Computed values

Crystal & Space group & System & Theory & Remark & Result & measured \\
\hline
ordered Hf0.5Ti0.5Ga2 & I-4m2, No. 119 & silicon on the gallium site (SiGa) (next to 6 Ga, 2 Hf and 4 Ti), 1 out of 16 & PBEsol & - & average DOS within approximately ±0.4 eV of the Fermi level 0.389 states/eV per atom & - \\
Ti5Ge3 & P63/mcm, No. 193 & neutral interstitial carbon atom (C_i), Ti-rich limit, 32-atom supercell & PW91 & doubtful: it includes the strain energy of another functional's geometry & defect formation enthalpy ΔHf -2.30 eV & - \\
ordered GeS0.5Se0.5 & P21/m, No. 11 & freestanding sheet, number of layers: 3 & WC & - & CBM depth below vacuum 3.88 eV & - \\
WVO4 & Cmmm & - & MACE-MPA-0 (machine-learned potential) & doubtful: it relaxed to a cell whose proportions differ from the given one's by over 8% & atomic volume 11.5 Å3/atom & - \\
Hg4S2SeTe(010) slab & Cm, No. 8 & 10.8 Å thick film & LDA & - & CBM depth below vacuum 4.64 eV & - \\
ordered Mg0.6Zn0.4O(001) slab & Immm, No. 71 & 22.5 Å thick film & PBEsol & - & surface energy γ 2.17 J/m2 & - \\
HfOS (hafnium oxysulfide) & P213, No. 198 & (001) surface, 5.7 Å thick film & SevenNet-0 (machine-learned potential) & - & surface energy γ 1.17 J/m2 & - \\
rock-salt PbSe & Fm-3m & (001) surface, 12.3 Å film & PET-OMat-S (machine-learned potential) & - & surface energy γ 0.13 J/m2 & - \\
Hf4CN & Cmmm, No. 65 & - & PBEsol & without LO-TO splitting & maximum zone-center phonon frequency (no LO-TO splitting) 640 cm^-1 & - \\
Be2Mn & P63/mmc, No. 194 & - & PBEsol & - & atomic volume 8.2 Å3/atom & - \\
TiSiO4 (titanium orthosilicate) & Cmmm, No. 65 & (100) surface, 6.3 Å thick film & BLYP & - & ionisation energy 7.50 eV & - \\
BN (boron nitride) & - & freestanding sheet & LDA & - & ionisation energy 6.16 eV & - \\
zeta-niobium(V) oxide & - & neutral niobium-site vacancy (VNb), 28-site supercell & AM05 & - & total magnetic moment per cell 5 μ_B; largest on-site spin moment 1.098 μ_B & - \\
CaO (quicklime) & - & (110) surface, 6.8 Å thick film & MACE-MPA-0 (machine-learned potential) & - & surface energy γ 1.41 J/m2 & CaO (Fm-3m): mean surface energy = 1.31 J/m² (296 K, total surface energy, heat of solution) \\
TaAl & Cmmm & (010) surface, 6.3 Å film & PBE & - & workfunction 4.07 eV & - \\
Si3C & P-4m2, No. 115 & +1.2% biaxial strain in the (001) plane & GFN1-xTB (tight binding) & - & average DOS within approximately ±0.4 eV of the Fermi level 0.193 states/eV per atom & - \\
ordered In0.4Al0.6Sb & Cm, No. 8 & neutral indium-on-aluminum antisite (InAl) (site 1 of 3), 30-atom cell, chemical potentials of the pure elements & PBE & - & defect formation enthalpy ΔHf 0.06 eV & - \\
Ba2CuHgS4 & P4/mmm & - & r²SCAN & - & cell parameter a 4.588 angstrom; unit-cell parameter c 11.14 angstrom & - \\
Fe2P (diiron phosphide) & P-62m, No. 189 & - & WC & doubtful & average DOS within approximately ±0.4 eV of the Fermi level 1.001 states/eV per atom; electron spin polarization in an energy window around EF -34.65 % & - \\
B1 lutetium monosulfide & - & - & PBEsol & - & atomic volume 18.7 Å3/atom & volume = 19.21 Å³/atom (diffraction) \\
KNa & Pm-3m & - & PBE & - & bulk modulus B0 7 GPa & - \\
ordered Si0.5Ge0.5O2 & Cmmm, No. 65 & - & rigid-ion Morse (force field) & - & bulk modulus B0 295 GPa & - \\
beta-magnesium dichloride & P-3m1, No. 164 & - & PET-OMAD-S+D3(BJ) (machine-learned potential) & - & c44 11.45 GPa; polycrystalline Poisson's ratio ν (Hill average) 0.254 & - \\
Ca2Al3As3 & P4mm, No. 99 & neutral aluminum-site vacancy (VAl) (10-fold site), 32-atom cell, chemical potentials of the pure elements & PBE & doubtful: it includes the strain energy of another functional's geometry & defect formation enthalpy ΔHf 0.53 eV & - \\
Fe2Co3(001) slab & I4/mmm, No. 139 & 14.2 Å thick film & PET-OMat-S (machine-learned potential) & - & surface energy γ 2.55 J/m2 & - \\
ZrVSi & P4/nmm & neutral V vacancy, 24-atom cell, from the pure elements & LDA & doubtful: it includes the strain energy of another functional's geometry & defect formation enthalpy ΔHf 3.20 eV & - \\
zincblende magnesium selenide(110) slab & - & 10.5 Å thick film & PBEsol & - & surface energy γ 0.51 J/m2 & - \\
ThOs2Si2 & I4/mmm & Co substituting for Os, 1 in 10 & r²SCAN & - & cell parameter a 4.199 angstrom; unit-cell parameter c 9.781 angstrom; average distance from the impurity site to the 4 nearest atoms 2.356 angstrom; atomic volume change ΔΩ/Ω0 -0.982 % & - \\
AlN & F-43m & (110) surface, 7.7 Å film & PBE & - & calculated direct gap Eg,dir 2.678 eV & AlN (F-43m): smallest direct gap = 5.93 eV (film, spectroscopic ellipsometry) \\
Cd5S2SeTe2 & Cm, No. 8 & neutral sulfur-site vacancy (VS) (site 2 of 2), 30-site supercell & PBEsol0 & - & calculated largest energy gap near the Fermi level 1.606 eV; calculated E_LUMO − E_HOMO 1.606 eV & - \\
marcasite-type ruthenium ditelluride(010) slab & - & 6.4 Å thick film & HSE06@PBE & - & calculated electronic band gap 0.34 eV & bulk RuTe2 (Pa-3): band gap = 0.39 eV (single crystal, optical absorption) \\
GaSe & P-6m2 & sheet, 2 layers & PBE+D3(BJ) & - & average nearest-neighbor distance 2.468 angstrom; thickness t measured between outermost atomic centres 12.79 angstrom; mean spacing of neighbouring layers 7.962 angstrom & - \\